First-principles data

rhombohedral Cr3InS6 (R3)
functional: r²SCAN
cell volume per atom: 18.3 A^3/atom

N3S3Cl3 (P21/m)
functional: r2SCAN+rVV10
cell volume per atom: 20.1 A^3/atom

tetragonal InCu2Ti2 (I4/mmm), no spin
functional: r²SCAN
cell volume per atom: 15.5 A^3/atom

MgZr5V4F30 (R-3)
functional: r2SCAN+U
cell volume per atom: 16.3 A^3/atom

monoclinic Be2CaF6 (C2/c)
functional: PBE
cell volume per atom: 13.7 A^3/atom

trigonal FeNiKF6 (P312)
functional: r2SCAN+U
cell volume per atom: 15.2 A^3/atom

tetragonal magnesium cobalt hydride (I4/mmm)
functional: r²SCAN
cell volume per atom: 7.9 A^3/atom

tetragonal InPt2Lu2 (P4/mbm)
functional: r²SCAN
cell volume per atom: 20.8 A^3/atom

rhombohedral CaAl2O7B2 (R-3c)
functional: HSE06
cell volume per atom: 13.1 A^3/atom

orthorhombic AgTlS (Cmme)
functional: optB86b-vdW
cell volume per atom: 24.6 A^3/atom

CaNi5Si3 (Cmcm)
functional: r²SCAN
cell volume per atom: 13.6 A^3/atom

cubic titanium dibromide (Fd-3m)
functional: r2SCAN+U+rVV10
cell volume per atom: 27.2 A^3/atom

CoSbSe (P2/m)
functional: r²SCAN
cell volume per atom: 18.9 A^3/atom

Mn3Co3B2 (Amm2)
functional: r²SCAN
cell volume per atom: 10.2 A^3/atom

orthorhombic Ru2Lu7Te2 (Imm2)
functional: PBE
cell volume per atom: 25.1 A^3/atom

Bi2MnTe4 (R-3m)
functional: r2SCAN+rVV10
cell volume per atom: 32.4 A^3/atom
experiment: volume = 31.69 Å³/atom (diffraction)

CeHf2O6 (I4/mmm)
functional: r2SCAN+U
cell volume per atom: 11.6 A^3/atom

cubic strontium hexafluorozirconate (Fm-3m)
functional: PBE
cell volume per atom: 22.3 A^3/atom

orthorhombic GaNiLa (Pnma)
functional: r²SCAN
cell volume per atom: 19.6 A^3/atom
experiment: GaNiLa (P21/c): volume = 20.64 Å³/atom (diffraction)

monoclinic BiSrNaO3 (Cc)
functional: r2SCAN+rVV10
cell volume per atom: 16.1 A^3/atom

rhombohedral Mo3Li4O8 (R3m)
functional: r2SCAN+U
cell volume per atom: 9.5 A^3/atom

hexagonal Pb5Rh3Cs (P6/mmm)
functional: r²SCAN
cell volume per atom: 29.8 A^3/atom

cubic Al2HgSe4 (Fd-3m)
functional: r2SCAN+rVV10
cell volume per atom: 22.8 A^3/atom
experiment: Al2HgSe4 (I-4): volume = 24.99 Å³/atom (diffraction)

ZnPd2O4 (I41/amd)
functional: r²SCAN
cell volume per atom: 11.7 A^3/atom

MnBr2 (P-3m1)
functional: r2SCAN+U+rVV10
cell volume per atom: 26.9 A^3/atom

triclinic NSF (P1)
functional: r2SCAN+D4
cell volume per atom: 17.8 A^3/atom

rhombohedral K3As7 (R-3)
functional: r2SCAN+rVV10
cell volume per atom: 33.1 A^3/atom

tetragonal Ni4YCaSi4 (P4/mmm)
functional: r²SCAN
cell volume per atom: 14.9 A^3/atom

rhombohedral Gd2Ba7O10 (R-3m)
functional: HSE06
cell volume per atom: 19.1 A^3/atom

U2GeN2 (I4/mmm)
functional: r²SCAN
cell volume per atom: 17.4 A^3/atom

monoclinic bismuth zinc titanate (Cm)
functional: vdW-DF3-opt2
cell volume per atom: 14.0 A^3/atom

cubic vanadium diiodide (Fd-3m)
functional: r2SCAN+rVV10
cell volume per atom: 31.9 A^3/atom